First-principles data

## In2CuMnS4 (space group I-42m), Mn-site Re, 1/4 substitution
PBEsol+DMFT results
largest lasting magnetic moment of any d shell in the paramagnetic regime: 4.404 μ_B
max. d-shell μ_inst: 4.458 μ_B

## SrLaCuSe3 (space group P21/m), (010) surface, 8.2 Å film
HSE06 results
ionisation energy: 5.20 eV

## Ir2CuZn5 (space group I4/mmm)
r2SCAN results
remark: doubtful
DOS within ~0.4 eV of EF: 0.324 states/eV per atom

## Mn2CoAl (space group F-43m), Mn-site W (next to 4 Co and 4 Mn), 1/16 substitution
AK13 results
remark: doubtful
net spin magnetisation per cell: 63 μ_B
largest local magnetic moment (spin contribution): 3.808 μ_B

## Y5Ru2Ga (space group Fmmm), Ga-site Ge, 1/4 substitution
PET-MAD-S 1.6 (machine-learned potential) results
substitution energy: -0.63 eV

## Al2PSb(11-20) surface (space group R3m), thickness t = 8.2 Å
r2SCAN results
electron affinity (EA): 4.16 eV

## TiPt (space group Pnma)
EAM (force field) results
remark: doubtful: it relaxed to a cell whose proportions differ from the given one's by over 8%
mean atomic volume: 16.2 Å^3/atom
lab value: TiPt (Pm-3m): volume 16.26 Å³/atom (diffraction)

## Pd3Te2(100) surface (space group Cmcm), thickness t = 3.9 Å
PET-OMat-S (machine-learned potential) results
surface energy: 0.31 J m⁻²

## RhCu5(100) surface (space group Cmmm), thickness t = 3.7 Å
vdW-DF-C09 results
remark: doubtful: it includes the strain energy of another functional's geometry
surface energy: 2.40 J m⁻²

## PtPbBi6I12 (space group R-3)
r2SCAN+D3(BJ) results
length of lattice vector a: 16.01 angstrom
length of lattice vector c: 11.04 angstrom

## TaTi3V6W2 (space group R3m)
vdW-DF2 results
remark: doubtful: it includes the strain energy of another functional's geometry
energy of mixing ΔE_mix (reference states: Ta2V3W and Ti2V3W, both in space group R-3m): -0.015 meV/atom

## CrRh2Se4 (space group P-1), Rh-site Mn, 1/8 substitution
r2SCAN results
substitution energy: -0.76 eV

## Fe3PtNi4 (space group R-3m), neutral Ni-on-Fe antisite defect, 32-atom cell, chemical potentials of the pure elements
r2SCAN results
ΔEf: -0.07 eV

## orthorhombic CuGeO3
MACE-MPA-0 (machine-learned potential) results
remark: doubtful: it includes the strain energy of another functional's geometry
E_form: -1.31 eV per atom

## Ag3CuIn4Te8 (space group P-4), In-site Cd (site 2 of 3), 1/8 substitution
r2SCAN results
computed largest eigenvalue gap in the neighborhood of the Fermi level: 0.540 eV
computed occupied-unoccupied gap: 0.000 eV

## delafossite CuGaO2 (space group R-3m), Mn substituting for Cu, 7.69% Mn
r2SCAN results
net spin magnetisation per cell: 4.074 μ_B
largest local magnetic moment (spin contribution): 3.643 μ_B